DFT results

1. K2Ga3 in No. 139: r²SCAN bulk elastic modulus 27 GPa
2. LiMnRuBr6 in No. 149, double counting: following, kelvin: 600: PBEsol+DMFT at 600 K, paramagnetic largest long-time local moment (z component, paramagnetic DMFT) 4.8 μB
3. Pb7Hg3S10 in No. 12: r2SCAN+rVV10 mass density 7.65 g/cm3, energy relative to competing phases 22 meV per atom, cohesive energy (E_coh) 3.26 eV atom⁻¹
4. DyPdPtIn in P4/nmm: PBE bulk elastic modulus 113 GPa
5. ThNiSi in No. 109: r²SCAN shear modulus 42 GPa, tensile modulus 113 GPa
6. Sc2W3O12 in No. 155: r²SCAN enthalpy of formation -2.77 eV atom⁻¹ [experiment: Sc2W3O12 (Pbcn): formation enthalpy = -4657 kJ/mol]
7. Rb2LiFeF6 in No. 225: r²SCAN total magnetic moment per atom 0.00 μB per atom
8. KPt2Ge2 in No. 139: r²SCAN calculated energy band gap 0.00 eV
9. TlAuS2 in No. 127: HSE06 calculated smallest direct gap 1.11 eV
10. delafossite CuFeO2 in R-3m: r2SCANh total magnetic moment per atom 0.00 μB per atom [experiment: saturation moment per atom = 1.25 μB (delafossite, rhombohedral, powder, in a saturating field, 8 K, pulsed-field magnetization)]
11. ordered CaHf0.5Ti0.5O3 in No. 14: r²SCAN enthalpy of formation -3.54 eV atom⁻¹
12. TaOCl2 in No. 12: r2SCAN+rVV10 total magnetic moment per atom 0.00 μB per atom
13. SrMn2Bi2 in No. 164: r²SCAN largest local moment 4.35 μB, volume magnetization μ0M 0.00 T, min(E_non-FM) − EFM -194.3 meV per magnetic atom
14. EuCdSn in No. 186: r²SCAN largest local moment 6.89 μB, volume magnetization μ0M 0.99 T, magnitude of the spin polarization at the Fermi level 75 %, min(E_non-FM) − EFM 6 meV per magnetic atom
15. ordered RuSn0.25Si0.75 in No. 146, spin-restricted: r²SCAN volume per atom 14.1 Å^3/atom
16. Cs2SrF4 in No. 64: PBEsol enthalpy of formation -3.20 eV atom⁻¹
17. VCuZn2Ga2 in C2/m: r²SCAN mass density 7.49 g/cm3, energy relative to competing phases 172 meV per atom, cohesive energy (E_coh) 2.89 eV atom⁻¹, density of states at the Fermi level 0.33 per eV per atom
18. Li3MgZn2As3 in No. 44: r2SCANh calculated energy band gap 1.96 eV
19. EuMgSiO4 in I-4: r2SCAN+U, with Eu²⁺ and U = 5 eV lowest-lying empty 4f level position calculated with r2SCAN + Hubbard U 12.7 eV, uppermost filled 4f level position calculated with r2SCAN + Hubbard U 2.2 eV
20. K2Pt3S4 in Fmmm: HSE06 total magnetic moment per atom 0.00 μB per atom
21. Cs3YV2O8 in No. 164: r2SCAN+rVV10 enthalpy of formation -2.84 eV atom⁻¹
22. ordered Ba0.75Sr0.25CoO3 in No. 25: r2SCAN+U (remark: the crystal is unstable) O2 release energy 1.35 eV per molecule
23. PaNS in P4/nmm: r²SCAN total magnetic moment per atom 0.00 μB per atom
24. CoN in No. 216: r²SCAN mass density 6.30 g/cm3, cohesive energy (E_coh) 4.65 eV atom⁻¹, density of states at the Fermi level 0.471 per eV per atom